Formula, Symmetry, System, Method, Remark, Result, experiment
rock-salt manganese(II) oxide, Fm3̄m, temperature: 300, Boltzmann equation in the hybrid HSE06, without scattering by spins, "direction-averaged lattice thermal conductivity κ_lat at room temperature from the HSE06 phonon BTE 12.82 W m⁻¹ K⁻¹; lattice thermal conductivity along the least conductive direction at room temperature (BTE, HSE06) 12.82 W m⁻¹ K⁻¹; κL,max/κL,min at room temperature (HSE06, BTE) 1.00", "thermal conductivity = 11.8 W/(m K) (manganosite, 298 K)"
LiIO3, P63, temperature: 300, Boltzmann equation in the hybrid HSE06, -, "direction-averaged lattice thermal conductivity κ_lat at room temperature from the HSE06 phonon BTE 1.77 W m⁻¹ K⁻¹; lattice thermal conductivity along the least conductive direction at room temperature (BTE, HSE06) 1.75 W m⁻¹ K⁻¹; κL,max/κL,min at room temperature (HSE06, BTE) 1.03; HSE06 mean relative line width of the phonon modes at room temperature from the Peierls-Boltzmann equation 6.95 %; κC/(κP + κC) at room temperature (phonon BTE, HSE06) 21.71 %", "thermal conductivity = 1.27 W/(m K) (in the basal plane, 300 K)"
Mg₄ZnS₅, R3m, temperature: 300, Boltzmann equation in the hybrid HSE06, -, "direction-averaged lattice thermal conductivity κ_lat at room temperature from the HSE06 phonon BTE 17.03 W m⁻¹ K⁻¹; lattice thermal conductivity along the least conductive direction at room temperature (BTE, HSE06) 10.37 W m⁻¹ K⁻¹; κL,max/κL,min at room temperature (HSE06, BTE) 1.96; HSE06 mean relative line width of the phonon modes at room temperature from the Peierls-Boltzmann equation 0.90 %; κC/(κP + κC) at room temperature (phonon BTE, HSE06) 1.19 %", -
Mg₂CdZn₂Te₅, I4̄m2, temperature: 300, Boltzmann equation in the hybrid HSE06, -, "direction-averaged lattice thermal conductivity κ_lat at room temperature from the HSE06 phonon BTE 6.47 W m⁻¹ K⁻¹; lattice thermal conductivity along the least conductive direction at room temperature (BTE, HSE06) 4.41 W m⁻¹ K⁻¹; κL,max/κL,min at room temperature (HSE06, BTE) 1.70; HSE06 mean relative line width of the phonon modes at room temperature from the Peierls-Boltzmann equation 1.12 %; κC/(κP + κC) at room temperature (phonon BTE, HSE06) 1.38 %", -
Mg₃ZnTe₄, I4̄2m, "temperature: 300, grain: 20", Boltzmann equation in the hybrid HSE06, -, "direction-averaged lattice thermal conductivity κ_lat at room temperature from the HSE06 phonon BTE 12.06 W m⁻¹ K⁻¹; lattice thermal conductivity along the least conductive direction at room temperature (BTE, HSE06) 12.01 W m⁻¹ K⁻¹; κL,max/κL,min at room temperature (HSE06, BTE) 1.01; HSE06 mean relative line width of the phonon modes at room temperature from the Peierls-Boltzmann equation 0.96 %; κC/(κP + κC) at room temperature (phonon BTE, HSE06) 0.77 %; orientation-averaged phonon thermal conductivity at room temperature for a crystallite size of 20 nm, calculated with the HSE06 hybrid functional 2.1 W m⁻¹ K⁻¹", -
silicon monotelluride (SiTe), Cmc2₁, temperature: 300, Boltzmann equation in the hybrid HSE06+D3, -, "direction-averaged lattice thermal conductivity κ_lat at room temperature from the HSE06 phonon BTE 9.07 W m⁻¹ K⁻¹; lattice thermal conductivity along the least conductive direction at room temperature (BTE, HSE06) 2.05 W m⁻¹ K⁻¹; κL,max/κL,min at room temperature (HSE06, BTE) 6.66; HSE06 mean relative line width of the phonon modes at room temperature from the Peierls-Boltzmann equation 0.76 %; κC/(κP + κC) at room temperature (phonon BTE, HSE06) 0.34 %", -
pyrochlore Y2Ge2O7, Fd-3m, temperature: 300, Boltzmann equation in the hybrid HSE06, -, "direction-averaged lattice thermal conductivity κ_lat at room temperature from the HSE06 phonon BTE 6.33 W m⁻¹ K⁻¹; lattice thermal conductivity along the least conductive direction at room temperature (BTE, HSE06) 6.33 W m⁻¹ K⁻¹; κL,max/κL,min at room temperature (HSE06, BTE) 1.00; HSE06 mean relative line width of the phonon modes at room temperature from the Peierls-Boltzmann equation 2.48 %; κC/(κP + κC) at room temperature (phonon BTE, HSE06) 9.66 %", -
BeHgSn2As4, I-42m, temperature: 300, Boltzmann equation in the hybrid HSE06, k-mesh untested, "direction-averaged lattice thermal conductivity κ_lat at room temperature from the HSE06 phonon BTE 7.17 W m⁻¹ K⁻¹; lattice thermal conductivity along the least conductive direction at room temperature (BTE, HSE06) 5.42 W m⁻¹ K⁻¹; κL,max/κL,min at room temperature (HSE06, BTE) 1.49", -
B6P, R-3m, "temperature: 300, grain: 100", Boltzmann equation in the hybrid HSE06, -, "direction-averaged lattice thermal conductivity κ_lat at room temperature from the HSE06 phonon BTE 221.39 W m⁻¹ K⁻¹; lattice thermal conductivity along the least conductive direction at room temperature (BTE, HSE06) 206.14 W m⁻¹ K⁻¹; κL,max/κL,min at room temperature (HSE06, BTE) 1.11; HSE06 mean relative line width of the phonon modes at room temperature from the Peierls-Boltzmann equation 0.13 %; κC/(κP + κC) at room temperature (phonon BTE, HSE06) 0.12 %; orientationally averaged lattice thermal conductivity κ_lat with grain-boundary scattering (d = 100 nm, T = 300 K, HSE06-BTE) 48.56 W m⁻¹ K⁻¹", thermal conductivity = 0.38 W/(cm K) (rhombohedral)
wurtzite-derived Zn₂PN₃, -, temperature: 300, Boltzmann equation in the hybrid HSE06, -, "direction-averaged lattice thermal conductivity κ_lat at room temperature from the HSE06 phonon BTE 29.36 W m⁻¹ K⁻¹; lattice thermal conductivity along the least conductive direction at room temperature (BTE, HSE06) 26.46 W m⁻¹ K⁻¹; κL,max/κL,min at room temperature (HSE06, BTE) 1.23; HSE06 mean relative line width of the phonon modes at room temperature from the Peierls-Boltzmann equation 1.07 %; κC/(κP + κC) at room temperature (phonon BTE, HSE06) 0.65 %", -
magnesium oxide (MgO), -, temperature: 300, Boltzmann equation in the hybrid HSE06, -, "direction-averaged lattice thermal conductivity κ_lat at room temperature from the HSE06 phonon BTE 54.32 W m⁻¹ K⁻¹; lattice thermal conductivity along the least conductive direction at room temperature (BTE, HSE06) 54.32 W m⁻¹ K⁻¹; κL,max/κL,min at room temperature (HSE06, BTE) 1.00; HSE06 mean relative line width of the phonon modes at room temperature from the Peierls-Boltzmann equation 0.80 %; κC/(κP + κC) at room temperature (phonon BTE, HSE06) 0.43 %", thermal conductivity = 36 W/(m K) (cubic)
SrSb, P6̄2m, temperature: 300, Boltzmann equation in the hybrid HSE06, k-mesh untested, "direction-averaged lattice thermal conductivity κ_lat at room temperature from the HSE06 phonon BTE 2.60 W m⁻¹ K⁻¹; lattice thermal conductivity along the least conductive direction at room temperature (BTE, HSE06) 2.57 W m⁻¹ K⁻¹; κL,max/κL,min at room temperature (HSE06, BTE) 1.04", -
Sc₃AlO₆, Cmc2₁, temperature: 300, Boltzmann equation in the hybrid HSE06, -, "direction-averaged lattice thermal conductivity κ_lat at room temperature from the HSE06 phonon BTE 3.64 W m⁻¹ K⁻¹; lattice thermal conductivity along the least conductive direction at room temperature (BTE, HSE06) 2.34 W m⁻¹ K⁻¹; κL,max/κL,min at room temperature (HSE06, BTE) 2.06; HSE06 mean relative line width of the phonon modes at room temperature from the Peierls-Boltzmann equation 2.99 %; κC/(κP + κC) at room temperature (phonon BTE, HSE06) 23.23 %", -
Sc₂SO₆, P2₁2₁2₁, temperature: 300, Boltzmann equation in the hybrid HSE06, -, "direction-averaged lattice thermal conductivity κ_lat at room temperature from the HSE06 phonon BTE 4.59 W m⁻¹ K⁻¹; lattice thermal conductivity along the least conductive direction at room temperature (BTE, HSE06) 4.25 W m⁻¹ K⁻¹; κL,max/κL,min at room temperature (HSE06, BTE) 1.13; HSE06 mean relative line width of the phonon modes at room temperature from the Peierls-Boltzmann equation 1.64 %; κC/(κP + κC) at room temperature (phonon BTE, HSE06) 12.31 %", -
scandium chromite (ScCrO₃), Pnma, temperature: 300, Boltzmann equation in the hybrid HSE06, without scattering by spins, "direction-averaged lattice thermal conductivity κ_lat at room temperature from the HSE06 phonon BTE 5.64 W m⁻¹ K⁻¹; lattice thermal conductivity along the least conductive direction at room temperature (BTE, HSE06) 4.97 W m⁻¹ K⁻¹; κL,max/κL,min at room temperature (HSE06, BTE) 1.33", -
CuAu-ordered copper gallium telluride, -, temperature: 300, Boltzmann equation in the hybrid HSE06, -, "direction-averaged lattice thermal conductivity κ_lat at room temperature from the HSE06 phonon BTE 11.60 W m⁻¹ K⁻¹; lattice thermal conductivity along the least conductive direction at room temperature (BTE, HSE06) 9.59 W m⁻¹ K⁻¹; κL,max/κL,min at room temperature (HSE06, BTE) 1.31; HSE06 mean relative line width of the phonon modes at room temperature from the Peierls-Boltzmann equation 1.02 %; κC/(κP + κC) at room temperature (phonon BTE, HSE06) 0.32 %", "CuGaTe2 (chalcopyrite, I-42d): thermal conductivity = 0.064 W/(cm K), or 6.4 W/(m K)"
GaGe₂Sb, I4̄2d, temperature: 300, Boltzmann equation in the hybrid HSE06, k-mesh untested, "direction-averaged lattice thermal conductivity κ_lat at room temperature from the HSE06 phonon BTE 22.16 W m⁻¹ K⁻¹; lattice thermal conductivity along the least conductive direction at room temperature (BTE, HSE06) 20.81 W m⁻¹ K⁻¹; κL,max/κL,min at room temperature (HSE06, BTE) 1.10", -
CuZn₂AlS₄, I4̄2m, temperature: 300, Boltzmann equation in the hybrid HSE06, -, "direction-averaged lattice thermal conductivity κ_lat at room temperature from the HSE06 phonon BTE 11.08 W m⁻¹ K⁻¹; lattice thermal conductivity along the least conductive direction at room temperature (BTE, HSE06) 10.86 W m⁻¹ K⁻¹; κL,max/κL,min at room temperature (HSE06, BTE) 1.06; HSE06 mean relative line width of the phonon modes at room temperature from the Peierls-Boltzmann equation 2.56 %; κC/(κP + κC) at room temperature (phonon BTE, HSE06) 1.24 %", -
MgZnO2, P3m1, temperature: 300, Boltzmann equation in the hybrid HSE06, -, "direction-averaged lattice thermal conductivity κ_lat at room temperature from the HSE06 phonon BTE 49.52 W m⁻¹ K⁻¹; lattice thermal conductivity along the least conductive direction at room temperature (BTE, HSE06) 38.19 W m⁻¹ K⁻¹; κL,max/κL,min at room temperature (HSE06, BTE) 1.45; HSE06 mean relative line width of the phonon modes at room temperature from the Peierls-Boltzmann equation 0.83 %; κC/(κP + κC) at room temperature (phonon BTE, HSE06) 0.22 %", -
rhombohedral lanthanum aluminate, -, temperature: 300, Boltzmann equation in the hybrid HSE06, -, "direction-averaged lattice thermal conductivity κ_lat at room temperature from the HSE06 phonon BTE 8.96 W m⁻¹ K⁻¹; lattice thermal conductivity along the least conductive direction at room temperature (BTE, HSE06) 8.07 W m⁻¹ K⁻¹; κL,max/κL,min at room temperature (HSE06, BTE) 1.33; HSE06 mean relative line width of the phonon modes at room temperature from the Peierls-Boltzmann equation 2.20 %; κC/(κP + κC) at room temperature (phonon BTE, HSE06) 8.00 %", thermal conductivity = 9 W/(m K) (295 K)
MgZn₃Se₄, I4̄2m, "temperature: 300, grain: 1", Boltzmann equation in the hybrid HSE06, -, "direction-averaged lattice thermal conductivity κ_lat at room temperature from the HSE06 phonon BTE 12.90 W m⁻¹ K⁻¹; lattice thermal conductivity along the least conductive direction at room temperature (BTE, HSE06) 12.89 W m⁻¹ K⁻¹; κL,max/κL,min at room temperature (HSE06, BTE) 1.00; HSE06 mean relative line width of the phonon modes at room temperature from the Peierls-Boltzmann equation 0.80 %; κC/(κP + κC) at room temperature (phonon BTE, HSE06) 1.00 %; orientationally averaged lattice thermal conductivity κ_lat with grain-boundary scattering (d = 1 nm, T = 300 K, HSE06-BTE) 0.450 W m⁻¹ K⁻¹", -
MnZrO₃, R3c, temperature: 300, Boltzmann equation in the hybrid HSE06, without scattering by spins, "direction-averaged lattice thermal conductivity κ_lat at room temperature from the HSE06 phonon BTE 6.86 W m⁻¹ K⁻¹; lattice thermal conductivity along the least conductive direction at room temperature (BTE, HSE06) 6.61 W m⁻¹ K⁻¹; κL,max/κL,min at room temperature (HSE06, BTE) 1.11", -
NbVO₅, P4/n, temperature: 300, Boltzmann equation in the hybrid HSE06, -, "direction-averaged lattice thermal conductivity κ_lat at room temperature from the HSE06 phonon BTE 5.23 W m⁻¹ K⁻¹; lattice thermal conductivity along the least conductive direction at room temperature (BTE, HSE06) 2.68 W m⁻¹ K⁻¹; κL,max/κL,min at room temperature (HSE06, BTE) 2.43; HSE06 mean relative line width of the phonon modes at room temperature from the Peierls-Boltzmann equation 3.14 %; κC/(κP + κC) at room temperature (phonon BTE, HSE06) 8.72 %", -
Ba₂GdCu₃O₆, P4/mmm, temperature: 300, Boltzmann equation in the hybrid HSE06, without scattering by spins, "direction-averaged lattice thermal conductivity κ_lat at room temperature from the HSE06 phonon BTE 3.74 W m⁻¹ K⁻¹; lattice thermal conductivity along the least conductive direction at room temperature (BTE, HSE06) 1.91 W m⁻¹ K⁻¹; κL,max/κL,min at room temperature (HSE06, BTE) 2.44", -
ceria (CeO₂), Fm3̄m, temperature: 300, Boltzmann equation in the hybrid HSE06, -, "direction-averaged lattice thermal conductivity κ_lat at room temperature from the HSE06 phonon BTE 13.36 W m⁻¹ K⁻¹; lattice thermal conductivity along the least conductive direction at room temperature (BTE, HSE06) 13.36 W m⁻¹ K⁻¹; κL,max/κL,min at room temperature (HSE06, BTE) 1.00; HSE06 mean relative line width of the phonon modes at room temperature from the Peierls-Boltzmann equation 2.40 %; κC/(κP + κC) at room temperature (phonon BTE, HSE06) 4.19 %", thermal conductivity = 10.8 W/(m K) (300 K)
SrGeTeO₆, P312, temperature: 300, Boltzmann equation in the hybrid HSE06, -, "direction-averaged lattice thermal conductivity κ_lat at room temperature from the HSE06 phonon BTE 10.15 W m⁻¹ K⁻¹; lattice thermal conductivity along the least conductive direction at room temperature (BTE, HSE06) 5.50 W m⁻¹ K⁻¹; κL,max/κL,min at room temperature (HSE06, BTE) 2.27; HSE06 mean relative line width of the phonon modes at room temperature from the Peierls-Boltzmann equation 1.04 %; κC/(κP + κC) at room temperature (phonon BTE, HSE06) 1.98 %", -
LiBaSb, P6₃/mmc, temperature: 300, Boltzmann equation in the hybrid HSE06, -, "direction-averaged lattice thermal conductivity κ_lat at room temperature from the HSE06 phonon BTE 3.36 W m⁻¹ K⁻¹; lattice thermal conductivity along the least conductive direction at room temperature (BTE, HSE06) 3.04 W m⁻¹ K⁻¹; κL,max/κL,min at room temperature (HSE06, BTE) 1.16; HSE06 mean relative line width of the phonon modes at room temperature from the Peierls-Boltzmann equation 0.83 %; κC/(κP + κC) at room temperature (phonon BTE, HSE06) 1.36 %", -
CdAs2, I4122, temperature: 300, Boltzmann equation in the hybrid HSE06, -, "direction-averaged lattice thermal conductivity κ_lat at room temperature from the HSE06 phonon BTE 3.46 W m⁻¹ K⁻¹; lattice thermal conductivity along the least conductive direction at room temperature (BTE, HSE06) 2.71 W m⁻¹ K⁻¹; κL,max/κL,min at room temperature (HSE06, BTE) 1.83; HSE06 mean relative line width of the phonon modes at room temperature from the Peierls-Boltzmann equation 1.90 %; κC/(κP + κC) at room temperature (phonon BTE, HSE06) 3.00 %", -
orthorhombic bismuth metasilicate, Cmc2₁, temperature: 300, Boltzmann equation in the hybrid HSE06, -, "direction-averaged lattice thermal conductivity κ_lat at room temperature from the HSE06 phonon BTE 1.88 W m⁻¹ K⁻¹; lattice thermal conductivity along the least conductive direction at room temperature (BTE, HSE06) 1.03 W m⁻¹ K⁻¹; κL,max/κL,min at room temperature (HSE06, BTE) 3.00; HSE06 mean relative line width of the phonon modes at room temperature from the Peierls-Boltzmann equation 4.49 %; κC/(κP + κC) at room temperature (phonon BTE, HSE06) 24.88 %", -
titanium(IV) carbonate (Ti(CO₃)₂), Pa3̄, temperature: 300, Boltzmann equation in the hybrid HSE06, -, "direction-averaged lattice thermal conductivity κ_lat at room temperature from the HSE06 phonon BTE 1.45 W m⁻¹ K⁻¹; phonon thermal conductivity κph at room temperature in the direction of poorest heat conduction, calculated with HSE06 1.45 W m⁻¹ K⁻¹; κL,max/κL,min (HSE06, 300 K) 1; mode-averaged phonon linewidth normalized by frequency at room temperature with the HSE06 hybrid functional 5.7 %; κC/(κP + κC) at room temperature (phonon BTE, HSE06) 44.78 %", -
In₂AlAsSe₃, Cm, temperature: 300, Boltzmann equation in the hybrid HSE06, -, "direction-averaged lattice thermal conductivity κ_lat at room temperature from the HSE06 phonon BTE 5.17 W m⁻¹ K⁻¹; lattice thermal conductivity along the least conductive direction at room temperature (BTE, HSE06) 3.58 W m⁻¹ K⁻¹; κL,max/κL,min at room temperature (HSE06, BTE) 2.01; HSE06 mean relative line width of the phonon modes at room temperature from the Peierls-Boltzmann equation 0.98 %", -
Ge(TeO3)2, P21/c, temperature: 300, Boltzmann equation in the hybrid HSE06, -, "direction-averaged lattice thermal conductivity κ_lat at room temperature from the HSE06 phonon BTE 6.98 W m⁻¹ K⁻¹; lattice thermal conductivity along the least conductive direction at room temperature (BTE, HSE06) 4.31 W m⁻¹ K⁻¹; κL,max/κL,min at room temperature (HSE06, BTE) 2.49; HSE06 mean relative line width of the phonon modes at room temperature from the Peierls-Boltzmann equation 1.37 %; κC/(κP + κC) at room temperature (phonon BTE, HSE06) 3.05 %", -